[DFT-r2SCAN] CuZr2S4 [Fd-3m]: mean atomic volume = 20 Å3/atom
[r2SCAN+rVV10] Li4HgCdSn2S8 [P1]: density = 3.84 g cm⁻³, decomposition energy (negative if stable) = 2 meV per atom, atomization energy per atom = 3.44 eV/atom
[DFT-HSE06] V2HfO6 [No. 12] (remark: the magnetic order is undecided): highest magnetic moment on any atom = 0.72 Bohr magnetons, saturation magnetisation μ_0M_s = 0.00 T, min(E_non-FM) − E_FM = -1 meV per magnetic atom
[RPBE] SrRu2Si2 [I4/mmm], (001) surface, slab: large: RPBE-calculated hydrogen adsorption energy ΔE_H* = -0.39 eV, ΔE_ads(CH3) at the RPBE level = 0.31 eV, DFT-RPBE adsorption energy of atomic hydrogen minus that of CH3 = -0.70 eV
[DFT-r2SCAN] cubic antiperovskite Na3OI: shear modulus G = 24 GPa, Young's modulus (Y) = 58 GPa
[DFT-r2SCAN] ZnCdGe2As4 [No. 82]: enthalpy of formation = -0.2 eV/atom
[DFT-r2SCAN] Ta5Ge3 [P4mm]: shear modulus G = 98 GPa, Young's modulus (Y) = 251 GPa
[DFT-HSE06] ReCu2O5 [No. 12]: mean atomic volume = 15 Å3/atom
[DFT-HSE06] BaSiS3 [No. 62]: calculated E_g = 3.3 eV
[DFT-HSE06] Al6KCsO4N4 [No. 21]: calculated E_g = 5.2 eV
[DFT-r2SCAN] BiIn2O3F3 [P2/c]: bulk elastic modulus = 87 GPa
[the study of doping limits (r2SCAN+rVV10, against HSE06's band edges)] SiS [No. 63]: Fermi-level limit for hole doping, measured upward from the top of the valence band = -1.49 eV
[r2SCAN+rVV10] Fe4C13O12S4 [No. 2], neutral O monovacancy (V_O): ΔM_tot per vacancy = 0.00 Bohr magnetons
[DFT-HSE06] Zr2MgO5 [No. 63] (remark: without LO-TO splitting): maximum zone-center phonon frequency (no LO-TO splitting) = 736 cm-1
[DFT-r2SCAN] K4BaOC2N4 [No. 12]: STH binding energy = 0.57 eV, self-trapped hole level depth = 1.70 eV
[r2SCAN+rVV10] Al2Te3 [No. 9]: mean atomic volume = 32 Å3/atom
[r2SCAN+D4] W2O9B2 [No. 155]: density = 5.65 g cm⁻³, decomposition energy (negative if stable) = 83 meV per atom
[DFT-r2SCAN] Mg2OS [No. 59], (001) slab: surface formation energy = 0.7 J/m2
[DFT-HSE06] SrBON [No. 2]: mean atomic volume = 13 Å3/atom; vs observed: SrBON (P21/c): volume = 12.76 Å³/atom (diffraction)
[DFT-r2SCAN] SrZr2CN2 [P-3m1]: bulk elastic modulus = 181 GPa
[DFT-r2SCAN] Na7EuBe8SiO4(AsO4)7 [C2], (12-1) surface (remark: may be polar): surface formation energy = 0.8 J/m2
[DFT-r2SCAN] Ag14Pd3Ca2 [No. 166]: shear modulus G = 30 GPa, Young's modulus (Y) = 80 GPa
[HSE06+TS (on r2SCAN+rVV10's structures)] RbCuO4H4 [No. 12], scheme: MBD-FI, parts: layers (remark: unreliable with an alkali metal): HSE06+TS exfoliation energy = 67.2 meV/Å^2
[a hydrogen-like model (on r2SCAN's band mass)] Sn3ZnO7 [No. 2], substitutional Sb impurity at the Sn site (Sb_Sn) (remark: a hydrogen-like estimate): HSE06 donor charge transition level below the conduction band minimum = 0.02 eV, depth of the deepest CTL from the closest band edge (HSE06 hybrid functional) = 0.02 eV
[DFT-r2SCAN] MgY2B4O10 [No. 14]: mean atomic volume = 9 Å3/atom
[r2SCAN+rVV10] Cu2ZnSnTe3Se [Cm], neutral Zn vacancy: ΔM_tot per vacancy = 0.00 Bohr magnetons
[r2SCAN+rVV10] RhLa5Te4 [No. 129]: enthalpy of formation = -1.6 eV/atom
[DFT-r2SCAN] Zr8O3N6 [R-3m]: mean atomic volume = 12 Å3/atom
[r2SCAN+rVV10] Ba3Ge2Si2Te [Cm]: calculated smallest direct gap = 1.10 eV
[r2SCAN+rVV10] ScMg2SbN4 [No. 13]: density = 5.17 g cm⁻³, decomposition energy (negative if stable) = 42 meV per atom, atomization energy per atom = 4.70 eV/atom
[DFT-r2SCAN] AlRuFeV [No. 216], neutral Fe monovacancy (v_Fe), iron-rich environment: formation energy E_f = 2.0 eV
[DFT-r2SCAN] M-type GdTaO4 [C2/c] (remark: without LO-TO splitting): maximum zone-center phonon frequency (no LO-TO splitting) = 809 cm-1